DFT results

compound; symmetry; theory; volume per atom [Å³ per atom]; lab value
rutile TiO2; -; HSEsol; 10.1; volume = 10.41 Å³/atom (diffraction)
D024 ZrPd3; P63/mmc; r²SCAN+D3; 15.7; volume = 15.74 Å³/atom (diffraction)
cubic BAs; -; r²SCANh; 13.6; volume = 13.63 Å³/atom (diffraction)
hexagonal Ba4Ge3S9Cl2; P63, no. 173; vdW-DF2; 30.6; volume = 27.96 Å³/atom (293 K, diffraction)
413 MAX phase AlTi4N3; -; BLYP; 11.7; volume = 11.33 Å³/atom (diffraction)
tetragonal SrC2; -; vdW-DF-cx; 18.6; volume = 19.09 Å³/atom (diffraction)
Heusler Ni2TiGa; Fm-3m, no. 225; PBE0; 12.4; volume = 12.71 Å³/atom (diffraction)
orthorhombic RbCu2VS4; Ama2, no. 40; RPBE; 26.0; volume = 22.71 Å³/atom (293 K, diffraction)
monoclinic RbBa2P5O15; Pc, no. 7; rev-vdW-DF2; 15.1; volume = 14.94 Å³/atom (173 K, diffraction)
orthorhombic CeSi; Pnma, no. 62; r²SCAN+D4; 24.2; volume = 24.42 Å³/atom (diffraction)
CsCl-type TlBr; -; HSE06+D3; 30.3; volume = 31.52 Å³/atom (diffraction)
monoclinic CuF2; -; r²SCANh; 11.4; volume = 11.57 Å³/atom (diffraction)